Calculated properties

Within PBEsol, NiPdSi2 (space group P21/m) is found to have a DOS within ~0.2 eV of EF of 0.334 states/eV per atom.
Within WC, the (010) surface of SnSi2 (space group Imm2) (6.2 Å film, hydrogen-capped) (remark: doubtful: it includes the strain energy of another functional's geometry) is found to have an excess energy per unit surface area vs. the bulk and free H2 molecules of 0.228 J/m^2.
As measured, Au2LaSi2 (I4/mmm) has a volume of 19.15 Å³/atom (diffraction). Au2LaSi2 (space group I4/mmm) was studied in SevenNet-0 (machine-learned potential), where its volume per atom equals 20 Å³/atom.
Within rVV10, a neutral W vacancy defect (v_W) in Cr2WSi6 (space group C222) (36-atom simulation cell) is found to have a calculated energy gap between occupied and unoccupied states of 0.000 eV.
Within r2SCAN, O substituting for N (site 2 of 3) in B6N5P (space group R3) (1 in 20) is found to have a M_tot per cell of 0.999 μB.
Within PBE+D3(BJ), a neutral Bi vacancy defect (v_Bi) (next to 2 Se and 4 Te) in BiSbSeTe2 (space group P1) (30 atoms per supercell, pure elements as reference) (remark: doubtful) is found to have an energy of formation of 2.2 eV.
In experiments on ZnTiO3 (R-3), the band gap is 3.1 eV. Within PBEsol, LiNbO3-type ZnTiO3 (space group R3c) is found to have a calculated max. energy gap near EF of 2.843 eV and a calculated energy gap between occupied and unoccupied states of 2.843 eV.
Within r2SCAN, Nb substituting for Mo in WMoO6 (space group P4/nmm) (1 in 4) (remark: doubtful) is found to have a calculated max. energy gap near EF of 0.540 eV.